Calculated properties

At the LDA level, VPb intermetallic [P213, No. 198] shows a cell volume per atom of 18.2 Å³/atom.
According to PBEsol+DMFT, KVS2O8 [C2/m] has a largest paramagnetic-state d-shell local moment at long times of 1.972 Bohr magnetons and a largest instantaneous d-electron local moment of 2.151 Bohr magnetons.
According to HSE06, COV2 [P63/mmc, No. 194] (sheared by +3.6% between the [0001] and [1-100] axes) has a N(E) within ~0.2 eV of E_F of 0.332 states/eV per atom, a strain energy E_s of 3.359 meV per atom and a shear stress component of 3.336 GPa.
According to vdW-DF, BaCa2Zn2Ga2 intermetallic [R-3m, No. 166] has a cell volume per atom of 28.5 Å³/atom.
At the HSE06+D3(BJ) level, AsSe [P63/mmc] (at 4.5 GPa) (remark: doubtful: it includes the strain energy of another functional's geometry) shows a relative enthalpy ΔH vs. the Cmc21 polymorph of 419.5 meV per atom.
In the lab, C9H6CrO3 (P21/m) at ambient pressure shows a volume of 11.10 Å³/atom (100 K, diffraction). At the r2SCAN+D3(BJ) level, benchrotrene [P21/m, No. 11] (under an applied pressure of 2 GPa) shows a cell volume per atom of 9.6 Å³/atom.
According to PBEsol+D3(BJ), In6P4SbAs [C222] (remark: doubtful: it includes the strain energy of another functional's geometry) has a formation energy of -0.10 eV atom⁻¹.
At the PBEsol level, Br6SbSnTl [P312, No. 149] (-3.6% (0001) biaxial strain) shows a cell volume per atom of 36.5 Å³/atom.
At the AK13 level, MgSeSnTe [P63mc, No. 186] shows a hole conductivity effective mass (directional harmonic mean) of 0.741 m_0.
According to LDA, Ca2CrO3I [P4/nmm] has a G_Hill of 35.03 GPa, a Young's modulus E in the Hill approximation of 87.32 GPa, an elastic stiffness constant C11 of 194.9 GPa, an elastic stiffness constant C12 of 52.51 GPa, an elastic stiffness constant C13 of 22.17 GPa and an elastic stiffness constant C33 of 50.41 GPa.
According to PBEsol, CaZnCdSeO6 [R3] (remark: without LO-TO splitting) has a maximum zone-center phonon frequency (no LO-TO splitting) of 710 cm⁻¹.
At the PET-OMat-S (machine-learned potential) level, bismuth manganese fluoride (BiMn2F9) [P-3m1, No. 164] shows a lowest optical phonon frequency at Γ (imaginary shown as negative) of -526.5 cm⁻¹.
According to HSE06, monoclinic Cu2S3Si (under an applied pressure of 10 GPa) has an average electron effective mass of 0.44 m_0.
According to PBEsol, Fe3CoPdMn [P3m1] has a N(E) within ~0.2 eV of E_F of 1.249 states/eV per atom, a spin polarisation of the electronic states near the Fermi level of -8.99 % and a highest spin magnetic moment among all atomic sites of 2.917 Bohr magnetons.
At the WC level, TiTaRe4 [F-43m] shows a N(E) within ~0.2 eV of E_F of 1.260 states/eV per atom.
According to LDA, TiNiCu2 [F-43m] (remark: doubtful: it includes the strain energy of another functional's geometry) has a relative energy E_rel (reference: P4/nmm structure) of 27.27 meV per atom.